Task: estimate the rev-vdW-DF2 result for NbW₃Se₂S₆ in Pm.
Answer: energy of formation -0.79 eV per atom

Task: estimate the MACE-MPA-0 (machine-learned potential) result for ScTaFe in Fmmm.
Answer: bulk modulus 130 GPa

Task: estimate the PET-OMAD-S (machine-learned potential) result for Pb₃CdSeSTe₂ in P1.
Answer: energy of formation -0.42 eV per atom

Q: What does r2SCAN give for Al2Cu in P-3m1?
A: The density of states within about 0.4 eV of the Fermi level is 0.238 states/eV per atom.

Task: estimate the PBEsol result for the Ga₃PAsSb (112̄0) surface in P3m1 (4.1 Å thick film).
Answer: ionization potential 5.19 eV

Task: estimate the r2SCAN result for Mo₂WO₉ in Cmmm (remark: doubtful: the gap is so narrow that the bands may be inverted).
Answer: hole mass (harmonic mean over directions) 1.836 m_e

Q: What does PBEsol give for a thin (001)-oriented layer of CoPt (~9 Å thick ({10-10} of the parent hexagonal lattice), outermost Pt replaced by Fe)?
A: The density of states within about 0.2 eV of the Fermi level is 0.960 states/eV per atom, the spin polarisation near the Fermi level is -61.88 % and the largest spin moment on one atom is 2.915 μB.

Q: What does LAK give for Zr₃Ta₄C₇ in C2/m (remark: doubtful: it includes the strain energy of another functional's geometry)?
A: The energy of formation is -0.83 eV per atom.

Q: What does r2SCAN give for NiCO₃ in R3̄c?
A: The lattice constant a is 4.597 Å and the lattice constant c is 14.61 Å.
In experiments on it, a = 4.598, c = 14.723 Å (calcite type, 299 K, X-ray diffraction).

Task: estimate the PBEsol result for HfNb2VO8 in Pmmm.
Answer: volume 11.5 Å³ per atom

Task: estimate the BLYP result for the rock-salt TiC (001) surface in Fm3̄m (17.2 Å thick film).
Answer: density of states within about 0.2 eV of the Fermi level 0.131 states/eV per atom

Q: What does SCAN give for the ordered Ga₀.₅Al₀.₅Sb (112̄0) surface in R3m (8.7 Å thick film)?
A: The ionization potential is 4.85 eV.

Q: What does PBE+D3(BJ) give for an atomically thin sheet of GaTe in R3m (2-layer) (remark: doubtful)?
A: The electron affinity is 4.00 eV.

Q: What does PBE0@PBE give for BaZnF4 in Cmc21?
A: The calculated band gap is 8.01 eV.

Q: What does PBEsol give for ilmenite NaSbO₃ in R3̄?
A: The calculated band gap is 2.78 eV.
Experimentally, it has a band gap of 3.6 eV (ilmenite).

Q: What does PBEsol give for the RuIr (110) surface in P4/mmm (3.8 Å thick film)?
A: The work function is 5.54 eV.

Q: What does LDA give for the rock-salt ScBi (001) surface in Fm3̄m (14.9 Å thick film)?
A: The density of states within about 0.2 eV of the Fermi level is 0.199 states/eV per atom.

Task: estimate the PBE result for the N_O defect (4-fold site) in Zn₂SnGeO₆ in R3 (1 of 24 replaced).
Answer: substitution energy 4.41 eV

Task: estimate the optB88-vdW result for the Brᵢ[0] defect in wurtzite LiBr in P6₃mc (supercell of 36 atoms).
Answer: net spin moment of the cell 1 μB and largest spin moment on one atom 0.333 μB

Task: estimate the PBE result for the hexagonal CsCdBr₃ (101̄0) surface (6.6 Å thick film).
Answer: ionization potential 5.81 eV

Task: estimate the PBEsol result for D022 TiAl3 in I4/mmm.
Answer: density of states within about 0.2 eV of the Fermi level 0.437 states/eV per atom and mean Fermi velocity 4.591 10⁵ m/s

Q: What does PBE give for a (100)-oriented surface of white tin (Sn) (11.9 Å thick film) (remark: doubtful: the k-mesh, or the interpolation on it, may be too coarse)?
A: The density of states within about 0.2 eV of the Fermi level is 0.567 states/eV per atom.

Q: What does LDA give for the Mo_V defect in V₂AlC MAX phase (1 of 16 replaced) (remark: doubtful: it includes the strain energy of another functional's geometry)?
A: The substitution energy is 0.62 eV.

Task: estimate the PBE result for TaNbMoCo₉ in R3m.
Answer: density of states within about 0.4 eV of the Fermi level 0.957 states/eV per atom

Q: What does PBE give for the V_Ag[0] defect (site 2 of 2) in LiAg in P3m1 (supercell size: 36 atoms, chemical potential limit: Ag-rich)?
A: The defect formation energy is 0.91 eV.

Q: What does r2SCAN give for the (010) surface of Rb2Pd3Se4 in Fddd (11.3 Å film)?
A: The surface energy is 0.78 J/m².

Q: What does AM05 give for the Ga_Al defect in chalcopyrite CuAlTe₂ (1 of 8 replaced) (remark: doubtful: it includes the strain energy of another functional's geometry)?
A: The substitution energy is 0.13 eV.

Task: estimate the PBE+D3(BJ) result for a sheet of ZrSnSe4 in P2/m (1 layer).
Answer: work function 5.82 eV

Task: estimate the PBE result for the V_W[0] defect in WTi₃Si₄ in Pmm2 (supercell of 32 atoms).
Answer: mean outward shift of the defect site's first shell of neighbours -0.061 Å and largest shift of a host atom 0.173 Å

Task: estimate the SevenNet-l3i5 (machine-learned potential) result for AgO4I in I-42m.
Answer: energy of formation -0.08 eV per atom

Q: What does MACE-MPA-0 (machine-learned potential) give for the (11-20) surface of ScY2AlO6 in P-6m2 (3.5 Å film)?
A: The surface energy is 0.84 J/m².

Task: estimate the GLLB-SC result for a sheet of WSSe in C2/m (2 layers).
Answer: calculated band gap 1.87 eV
In experiments on WSSe (P3m1), the optical gap is 1.84 eV (film, 1 layer, photoluminescence band centre).